We ran r²SCAN on tricopper arsenide (space group Pm-3m, No. 221) and found that its formation energy is 0.0 eV atom⁻¹. As measured, Cu3As (phase not stated) has a formation enthalpy of -11.7 kJ/mol (298 K).
We ran r²SCAN on MgRhGa2 (space group Fm-3m) and found that its formation energy is -0.4 eV atom⁻¹.
When ZrTa2N (space group P4/nmm, No. 129) is calculated with r²SCAN, the formation energy is -0.9 eV atom⁻¹.
When Pr10Ge6O27 (space group P1, No. 1) is calculated with r²SCAN, the formation energy is -3.0 eV atom⁻¹.
When BaLa3Ga4 (space group Pmmm, No. 47) is calculated with r²SCAN+rVV10, the formation energy is -0.6 eV atom⁻¹.
We ran r²SCAN+rVV10 on CsAgTe (space group Cmcm, No. 63) and found that its formation energy is -0.7 eV atom⁻¹.
When Mg2Hf4TiNbN8 (space group I4/mmm) is calculated with r²SCAN, the formation energy is -1.7 eV atom⁻¹.
When Ni6Sn2Si (space group P-62m, No. 189) is calculated with r²SCAN, the formation energy is -0.2 eV atom⁻¹.
We ran r²SCAN on Ni16Ge15Sb (space group Pm, No. 6) and found that its formation energy is -0.2 eV atom⁻¹.
We ran r²SCAN+rVV10 on KSc3O5 (space group C2/m, No. 12) and found that its formation energy is -3.5 eV atom⁻¹.
We ran r²SCAN on TiW2C2 (space group R-3m) and found that its formation energy is -0.5 eV atom⁻¹.
When dilead molybdate (space group Cc, No. 9) is calculated with HSE06+D3, the formation energy is -1.5 eV atom⁻¹. In the lab, Pb2MoO5 (C2/m) shows a formation enthalpy of -1274 kJ/mol (298.15 K, solution calorimetry).